| crystal | space group | case | functional | remark | result | measured |
|---|---|---|---|---|---|---|
| AcGe2 | I41/amd | - | DFT-r2SCAN | - | magnetic moment 0.00 Bohr magnetons per atom | - |
| monoclinic Ta<sub>2</sub>Cr<sub>2</sub>C<sub>3</sub> | C2/m | - | DFT-PBEsol | - | V/N 10.7 Å3/atom | - |
| monoclinic Sc<sub>3</sub>HfO<sub>6</sub> | P2<sub>1</sub>/m | - | DFT-r2SCAN | - | magnetic moment 0.00 Bohr magnetons per atom | - |
| hexagonal Zr<sub>3</sub>SnN<sub>2</sub>(10-12) slab | P6<sub>3</sub>/mmc | - | DFT-r2SCAN | - | work function 3.38 eV | - |
| trigonal ZnHfN<sub>2</sub> | P3m1 | - | DFT-r2SCAN | - | rigidity modulus 94 GPa; elastic modulus (E) 243 GPa | - |
| Hf3ZrN4 | Pm-3m | - | DFT-r2SCAN | - | V/N 11.7 Å3/atom | - |
| triclinic Ga<sub>15</sub>HfSe<sub>40</sub> | P1 | - | r²SCAN+rVV10 | - | mass per unit volume 5.11 g/cm3; E<sub>compound</sub> − E<sub>competing</sub> phases 61 meV per atom; atomisation energy per atom 3.35 eV/atom | - |
| Fe10OF19 | Amm2 | - | r²SCAN+U | - | enthalpy of formation -2.48 eV/atom | - |
| monoclinic HgIn<sub>2</sub>Se<sub>3</sub> | C2/m | - | r²SCAN+rVV10 | - | V/N 31.3 Å3/atom | - |
| MoS2 | P-6m2 | - | rev-vdW-DF2 | - | magnetic moment 0.00 Bohr magnetons per atom | - |
| Nb3Te4S2 | C2/m | - | r²SCAN+rVV10 | - | crystal elongation from the Wulff construction 1.11; equilibrium morphology flatness 2.83; area fraction of the dominant facet family in the Wulff shape 54 %; weighted surface energy of the Wulff shape 0.379 J m⁻²; 5 nm particle formation energy -0.668 eV/atom; Wadell sphericity of the Wulff polyhedron 0.76 | - |
| tetragonal KRuP | P4/nmm | - | r²SCAN+rVV10 | - | V/N 27.1 Å3/atom | - |
| Y3TaO7 | C2221 | - | DFT-HSE06 | - | computed E<sub>g</sub> 5.18 eV | - |
| TiRhSn | F-43m | - | DFT-r2SCAN | - | enthalpy of formation -0.64 eV/atom | - |
| CaAl2Si2-type BaMg2As2 | P-3m1 | - | DFT-HSE06 | - | computed minimum direct energy gap 2.16 eV; bandgap calculated with spin–orbit coupling (SOC) 1.56 eV | - |
| cubic Tl<sub>3</sub>TaSe<sub>4</sub> | I-43m | - | DFT-r2SCAN | - | energy separation to the next conduction band at the CBM 0.14 eV; minimum energy spacing between the highest and second-highest valence bands near the band edge 0.00 eV; effective hole mass m<sub>h</sub>* along the direction of smallest mass 0.95 m0; hole effective mass in the heaviest direction 0.95 m0; absolute VBM offset between spin channels 0.00 eV; vertical energy spacing from the valence band edge to the next band below 0.32 eV | - |
| trigonal Mg<sub>2</sub>Al<sub>2</sub>Te<sub>2</sub>S<sub>3</sub> | P-3m1 | - | the study of doping limits (r²SCAN+rVV10, against HSE06's band edges) | - | upper limit of the Fermi level under n-type doping, measured down from the CBM 0.454 eV; E<sub>F</sub> − E<sub>V</sub> at the p-type doping limit 1.25 eV | - |
| orthorhombic LaPd<sub>2</sub>Al<sub>10</sub> | Fmmm | interstitial fluorine | DFT-r2SCAN | - | binding energy for single-F insertion 3.33 eV; relaxation volume of one F interstitial 9.8 Å³; change in total magnetization of the cell upon insertion of one F atom 0.00 Bohr magnetons | - |
| monoclinic Ga<sub>2</sub>Si<sub>2</sub>O<sub>7</sub>(11-1) slab | C2/c | - | r²SCAN+rVV10 | about 0.3 eV more on a face of like energy | semilocal ionization energy 8.43 eV; electron affinity χ from a semilocal functional 3.65 eV | - |
| monoclinic Ti<sub>15</sub>WSi<sub>16</sub> | Cm | - | DFT-r2SCAN | - | magnetic moment 0.00 Bohr magnetons per atom | - |
| rhombohedral MgPt<sub>6</sub>Al<sub>8</sub>(10-10) slab | R-3 | - | DFT-r2SCAN | - | work function 4.69 eV | - |
| SbSiTe3 | R-3 | - | r²SCAN+rVV10 | - | mass per unit volume 5.43 g/cm3; E<sub>compound</sub> − E<sub>competing</sub> phases -24 meV per atom; atomisation energy per atom 3.14 eV/atom | - |
| Ti4CO | I41md | (101) surface | RPA, on RPBE's structures | - | CO adsorption energy (RPA) -3.45 eV | - |
| LaMnSi | P4/nmm | - | DFT-r2SCAN | - | site magnetic moment (max.) 3.64 Bohr magnetons; energy by which FM order is favored over the best competing order -146 meV per magnetic atom | ordered moment = 3.27 μB (powder, for Mn, 1.4 K, neutron diffraction) |